Simulation summary

- F8Ge3Sn [C2, monoclinic]: PBEsol theoretical E_gap 3.6 eV
- NbO4W [Cmmm, orthorhombic], (010) face, 14.1 Å thick: r2SCAN work function 4.9 eV
- NiSi2Ta [Pmn21, orthorhombic], (100) face, 4.1 Å thick: r2SCAN work function 4.4 eV
- AgInS2 [Pna21, orthorhombic], (110) face, 10.6 Å thick: r2SCAN avg. NN distance rNN 2.426 angstrom, slab thickness between the outermost nuclei 10.91 angstrom, minimum nearest-neighbour distance 2.337 angstrom
- I2InP2V [P-6m2, hexagonal], Cl substitutional on I, on 1 of 8 sublattice sites: LDA substitution energy E_sub -0.6 eV
- SSeW [P-6m2, hexagonal], neutral Se vacancy (site 2 of 2), cell size N_atoms = 36: r2SCAN theoretical maximum gap around the Fermi energy 0.425 eV, theoretical energy separation between the highest filled and lowest empty states 0.425 eV; vs experimental value: SSeW (P3m1): optical gap = 1.89 eV (film, 1 layer, 4 K, reflectance contrast and photoluminescence)
- Sn4Se5S3 [Cm], sheet, 1 layer: LDA (remark: doubtful) conduction band minimum below the vacuum level 5.5 eV
- cubic AlP: r2SCAN lattice constant a 5.472 angstrom, ρ 2.349 g/cm3, avg. NN distance rNN 2.370 angstrom, mean separation ⟨d⟩ between aluminum and its 4 closest neighbors 2.370 angstrom; vs experimental value: a = 5.451 Å (sphalerite, 298 K), density = 2.42 g/cm³
- AlAs2Ga [Pmn21, orthorhombic], (100) face, 12.2 Å thick: PBE conduction band minimum below the vacuum level 4.1 eV
- AlO3Y [R-3, rhombohedral]: GW (G0W0 from PBE) theoretical E_gap 6.7 eV
- CaSiSr [Pnma, orthorhombic], (010) face, 4.9 Å thick: PBE theoretical E_gap 0.0 eV
- NTi, C substitutional on N, on 1 of 16 sublattice sites: PBE+rVV10L electronic density of states near the Fermi level (within about 0.4 eV) 0.407 states/eV per atom
- CN2Ti3 [I4/mmm, tetragonal]: r²SCAN+rVV10 (remark: doubtful: it includes the strain energy of another functional's geometry) enthalpy of formation -1.7 eV per atom
- AlB2-type YB2 [P6/mmm], Sc substituting for Y, 1 in 8: r2SCAN lattice constant a 3.281 angstrom, cell parameter along the c axis 3.830 angstrom, mean distance between the dopant and its 12 nearest neighbours 2.656 angstrom, relative variation of the volume per atom -2.009 %
- AlAs4B3 [P-43m, cubic]: PBE G_VRH 81.46 GPa, isotropic Young's modulus in the Voigt–Reuss–Hill (VRH) scheme 194.3 GPa, max. Γ phonon freq. (computed cell) 620.9 cm^-1, E_mix (ref. BAs and AlAs, both F-43m) 209.4 meV/atom, Poisson's ratio (Voigt–Reuss–Hill average) 0.193, calculated Vickers hardness (empirical relation) 12.30 GPa
- TiW2 [Cmmm, orthorhombic], (010) face, 6.7 Å thick: PBE work function 4.6 eV
- WMo2S6 [Cm], sheet, 1 layer: PBE+D3(BJ) theoretical lowest direct bandgap 1.786 eV
- AuNi [C2/m, monoclinic]: PBEsol mean atomic volume 14 Å3/atom
- As2GaIn [Cm, monoclinic], (010) face, 8.4 Å thick: LDA conduction band minimum below the vacuum level 4.2 eV
- alpha-MoO3 [Pnma, orthorhombic], two-dimensional crystal, 1L: optB88-vdW ionization energy 8.7 eV; vs experimental value: MoO3 (Pnma): ionisation energy = 9.5 eV
- InGa2AlSb4 [Cm]: PET-OMAD-S (machine-learned potential) enthalpy of formation -0.1 eV per atom
- Si4TaW [Cmmm, orthorhombic], (010) face, 12.0 Å thick: optB86b-vdW theoretical E_gap 0.0 eV
- Ga3AlAs2Sb2 [R3m], neutral As-on-Ga antisite (next to 3 As and 1 Sb), 32-atom cell: PBE average outward relaxation of the first-neighbor shell around the defect 0.083 angstrom, greatest distance moved by any host atom 0.111 angstrom
- PbCrO4 [P21/c], (001) surface, 10.4 Å film: PBEsol (remark: doubtful) theoretical E_gap 1.8 eV; vs experimental value: bulk PbCrO4 (monazite, monoclinic P21/n, P21/c): band gap = 2.3 eV (optical absorption)